r2SCAN gives the (001) surface of V3B3C (space group Cmcm) (5.9 Å film) a near-Fermi-level density of states (DOS, window half-width ≈ 0.2 eV) of 0.489 states/eV per atom. BEEF-vdW gives CoPt3 (space group Pm-3m) a near-Fermi-level density of states (DOS, window half-width ≈ 0.4 eV) of 1.251 states/eV per atom, a spin polarisation near the Fermi level of -43.36 % and a largest atomic spin magnetic moment of 1.911 Bohr magnetons. In experiments on it, the ordered moment is 1.64 μB (for Co, polarized neutron diffraction). HSE06 predicts that a La₆CN₂(110) slab (space group P1̄, #2) (slab thickness = 9.3 Å) has a calculated band gap of 0.00 eV. DD-RSH-CAM gives W₂Mo₂Se₅Te₃ (space group Pm, #6) a calculated maximum gap around the Fermi energy of 1.282 eV and a calculated occupied-unoccupied gap of 1.282 eV. WC gives Y₂RuIn₃ (space group P6₃/mmc, #194) a near-Fermi-level density of states (DOS, window half-width ≈ 0.4 eV) of 0.600 states/eV per atom. HISS predicts that a TiIn₃(100) slab (space group I4/mmm, #139) (slab thickness = 8.3 Å) has an electron work function of 4.36 eV. rMS-RPBEl gives the As_Si defect in RuNi₃Si₈ (space group Fmmm, #69) (1 out of 16) a near-Fermi-level density of states (DOS, window half-width ≈ 0.4 eV) of 0.210 states/eV per atom. r2SCAN predicts that Zr2Cu2GeSiAs2 (space group P-4m2) has a length of lattice vector a of 3.681 Å and a cell length c of 9.693 Å. HSE03 predicts that T′-phase La₂CuO₄ (remark: doubtful: the average over energy may be far from the value at the Fermi level itself, and can even change the other way) has a near-Fermi-level density of states (DOS, window half-width ≈ 0.4 eV) of 0.099 states/eV per atom. r2SCAN gives PtZn₄Ag₄ (space group Cm, #8) a heat of formation of -0.12 eV/atom. PBEsol predicts that Gd₂Pd₄Si₃Ge (space group Amm2, #38) has a heat of formation of -0.97 eV/atom. HSE06+D3(BJ) predicts that a two-dimensional (2D) nanosheet of BiSb₅Se₆Te₃ (space group Cm, #8) (N = 2 layers) has a calculated band gap of 0.98 eV. PBEsol predicts that SrCoGe₂ (space group R3̄m, #166) has a length of lattice vector a of 3.991 Å, a cell length c of 16.91 Å, a crystal density of 6.233 g/cm3, a mean nearest-neighbour (NN) spacing of 2.590 Å and a closest atom–atom distance of 2.416 Å. LDA gives the (101) surface of BeAg2I4 (space group I-42m) (5.6 Å film) an E_vac − E_VBM of 6.10 eV. HSE06 predicts that a neutral H interstitial in Ba2Pd6BAs (space group C2/m) (30-atom cell, from the pure elements) (remark: doubtful: it includes the strain energy of another functional's geometry) has an E_form of -0.03 eV. r2SCAN+SOC predicts that a Ta₂WAl(110) slab (space group P4/mmm, #123) (slab thickness = 9.4 Å) has a calculated band gap of 0.00 eV. optB88-vdW predicts that Ta₂W₃S₉Se (space group R3m, #160) has a near-Fermi-level density of states (DOS, window half-width ≈ 0.4 eV) of 0.280 states/eV per atom. PBEsol predicts that the V_O⁰ defect (site 1 of 2) in Ba₆NO₃F₂ (space group C2/m, #12) (periodic cell with 36 atoms) has a near-Fermi-level density of states (DOS, window half-width ≈ 0.4 eV) of 0.273 states/eV per atom. WC gives ZnCd₄S₄Se (space group P1, #1) (remark: doubtful: it includes the strain energy of another functional's geometry) a mixing enthalpy with respect to I4̄ Cd₅S₄Se and I4̄ Zn₅S₄Se of 4.238 meV per atom. r2SCAN+D3(BJ)-ATM predicts that the (100) surface of Rb4IrO4 (space group I4/m) (8.2 Å film) (remark: not the ground state) has a net magnetic moment μ of 0.33 Bohr magnetons per atom. r2SCAN gives a Ti₃Fe₂Al(101) slab (space group P4/mmm, #123) (slab thickness = 5.6 Å) an electron work function of 3.89 eV. PBEsol gives the Ag_Rh defect (next to 12 Rh) in Rh₇Co (space group Fm3̄m, #225) (1 out of 28) (remark: not the ground state; doubtful) a net spin magnetic moment per cell of 12.92 Bohr magnetons. PET-OMat-S (machine-learned potential) predicts that a CoPt₂Cu(101̄0) slab (space group R3̄m, #166) (slab thickness = 7.8 Å) has an E_surf of 1.95 J/m^2. HSE06 predicts that Bi₃GaO₆ (space group P2₁/c, #14) (remark: doubtful) has an electron band mass of 1.24 m₀. PBEsol predicts that a MgMnGe(100) slab (space group P4/nmm, #129) (slab thickness = 3.8 Å) has a near-Fermi-level density of states (DOS, window half-width ≈ 0.2 eV) of 0.748 states/eV per atom, a spin polarisation near the Fermi level of -25.41 % and a largest atomic spin magnetic moment of 2.781 Bohr magnetons. DD-RSH-CAM gives the Ca_Ba defect in Ba₆HfO₈ (space group Fm3̄m, #225) (1 out of 12) a calculated maximum gap around the Fermi energy of 5.097 eV and a calculated occupied-unoccupied gap of 5.097 eV. vdW-DF3-opt1 predicts that the (11-20) surface of CsSnBi (space group P63mc) (9.2 Å film) has an E_vac − E_VBM of 3.45 eV. optB88-vdW predicts that the V_Ge⁰ defect (site 1 of 2) in Zr₂Ge (space group P31m, #157) (periodic cell with 27 atoms) has a near-Fermi-level density of states (DOS, window half-width ≈ 0.4 eV) of 0.908 states/eV per atom. HSE06 predicts that a CuHfP₂(101) slab (space group P4/nmm, #129) (slab thickness = 9.9 Å) (remark: doubtful: it includes the strain energy of another functional's geometry) has an E_surf of 1.37 J/m^2. HSE06 gives a Ni₂As(111) slab (space group Fm3̄m, #225) (slab thickness = 9.3 Å) an electron work function of 4.88 eV. r2SCAN gives a TaFe(110) slab (space group Pm3̄m, #221) (slab thickness = 4.3 Å) a net magnetic moment μ of 0.20 Bohr magnetons per atom. r2SCAN gives AlNbCN (space group P3m1, #156) a length of lattice vector a of 3.237 Å and a cell length c of 5.530 Å.